Crystal, Space group, Case, expt., Method, Remark, Result
AlIrRuTi, P4mm, -1.5% strain applied along the [001] axis, -, DFT (PBE), without LO-TO splitting, highest zone-center phonon 415 cm⁻¹
tetragonal ScKRb2F6, -, -, "volume 18.27 Å³/atom (240 K, diffraction)", DFT (r2SCAN), -, volume 18.2 Å³ per atom
trigonal Te, P3121, -, "highest zone-centre phonon 141.2 cm⁻¹ (powder, Raman)", PET-OMAD-S (machine-learned potential), without LO-TO splitting, highest zone-center phonon 131 cm⁻¹
CuZrSi2, P4/nmm, "under biaxial strain of -3% in the (001) plane, other dimensions fixed", -, PET-MAD-S 1.6 (machine-learned potential), -, "energy relative to the unstrained cell 29.27 meV/atom; mean in-plane stress, positive in tension -10.99 GPa"